GGA-PBEsol run on Ga2AlBN2P2 (Pm) finished: polycrystalline P-wave velocity = 7.618 km s⁻¹, transverse sound velocity vt of the polycrystalline aggregate = 4.362 km s⁻¹, θD^el = 607.3 K
PET-OMat-S+D3(BJ) (machine-learned potential) run on Al2In2P2AsSb (Pm) finished: polycrystalline P-wave velocity = 4.824 km s⁻¹, transverse sound velocity vt of the polycrystalline aggregate = 2.621 km s⁻¹, θD^el = 295.7 K
PET-OMAD-S (machine-learned potential) run on cubic tin(IV) oxide (Pa-3) finished: polycrystalline P-wave velocity = 6.711 km s⁻¹, transverse sound velocity vt of the polycrystalline aggregate = 3.674 km s⁻¹, θD^el = 546.4 K; vs measured: SnO2 (P42/mnm): transverse speed of sound = 3.81 km/s; SnO2 (rutile, P42/mnm): longitudinal speed of sound = 7.062 km/s (298 K, Hill average from single-crystal constants, ultrasonic pulse), Debye temperature = 554.8 K (298 K, from elastic constants, Hill average of measured single-crystal constants)
GGA-PBEsol run on ZrTi3Re8 (P3m1) finished: polycrystalline P-wave velocity = 5.021 km s⁻¹, transverse sound velocity vt of the polycrystalline aggregate = 2.217 km s⁻¹, θD^el = 294.4 K
GGA-PBEsol run on Mg2Hg2Se3S (Fmm2) finished: polycrystalline P-wave velocity = 3.555 km s⁻¹, transverse sound velocity vt of the polycrystalline aggregate = 1.625 km s⁻¹, θD^el = 182.8 K
GGA-PBEsol run on Al3GaAs3Sb (Pm) finished: polycrystalline P-wave velocity = 5.215 km s⁻¹, transverse sound velocity vt of the polycrystalline aggregate = 2.951 km s⁻¹, θD^el = 337.2 K
GGA-PBEsol run on MgCdSi2As4 (I-4) finished: polycrystalline P-wave velocity = 4.895 km s⁻¹, transverse sound velocity vt of the polycrystalline aggregate = 2.609 km s⁻¹, θD^el = 303.2 K
LDA+U run on cubic perovskite strontium zirconium trioxide finished: polycrystalline P-wave velocity = 7.502 km s⁻¹, transverse sound velocity vt of the polycrystalline aggregate = 4.248 km s⁻¹, θD^el = 586.9 K